crystal	space group	functional	computed electronic band gap [eV]	observed
CsSbSr	P4/nmm	hybrid DFT (HSE06)	2.0	-
TaPt3	P21/m	DFT (r2SCAN)	0.0	-
Ag2Ba3Lu2O5Te2	I4/mmm	TASK	2.9	-
bixbyite-type Al2O3	-	GW (G0W0@r2SCAN)	8.8	Al2O3 (α (corundum), R-3c): band gap = 9.0 eV (approximate value)
In15MoO24	C2	DFT (r2SCAN)	0.0	-
Ag3CrF6	C2/c	hybrid DFT (HSE06)	3.1	-
GaS3Sc	P3c1	hybrid DFT (HSE06)	2.2	-
orthorhombic O4SnW	-	r2SCAN+rVV10	1.4	band gap = 1.7 eV (α, approximate)
Ca4(CN2)N2	Pnma	hybrid DFT (HSE06)	2.7	-
Al8Fe3	C2/c	DFT (r2SCAN)	0.0	-
Be2CdMgS4	Pc	hybrid DFT (HSE06)	4.2	-
alpha-P2Zn	-	hybrid DFT (HSE06)	2.1	band gap = 2.22 eV (roughly, an indirect gap, at 4.2 K, by optical absorption, on a single crystal)
As2K2Li2NiS2Sr	Pmma	hybrid DFT (HSE06)	1.4	-
trigonal HfMo2O8	P-3m1	hybrid DFT (HSE06)	4.9	-
Mg2ZnO3	I4/mmm	an optimally tuned hybrid with spin-orbit coupling	5.7	-
As2BeSr2	Pmmn	DD-RSH-CAM with spin-orbit coupling	0.6	-
Mo6N2PtRu3	P-6m2	DFT (r2SCAN)	0.0	-
AsMoO5	Cc	r2SCAN+U	1.8	-
CuLaSe2	P21/c	hybrid DFT (HSE06)	1.7	-
Al2CuN4P	I-4	DD-r2SCANH with spin-orbit coupling	4.1	-
LiBaAlTe3	Cmcm	hybrid DFT (HSE06)	1.7	-
Sc4C2SbHF	P63mc	DFT (r2SCAN)	0.0	-
BBiO3	P21/c	DFT (r2SCAN)	3.5	-
CrRu15AlGe15	R3	DFT (r2SCAN)	0.1	-
LiAlN	P-3m1	hybrid DFT (HSE06)	1.2	-
Cs3I4In	Im-3m	hybrid DFT (HSE06)	3.3	-
Al4B6O15	R3	hybrid DFT (HSE06)	7.4	-
Ta13InS2	P4/mmm	DFT (r2SCAN)	0.0	-
S2Si	P21/c	hybrid DFT (HSE06)	4.1	-
VS	Cmcm	hybrid DFT (HSE06)	2.5	-
BaIn2Te4	I-4	r2SCAN+rVV10	1.5	-
AlLaO5Sr2	Ima2	r2SCAN+rVV10	4.5	-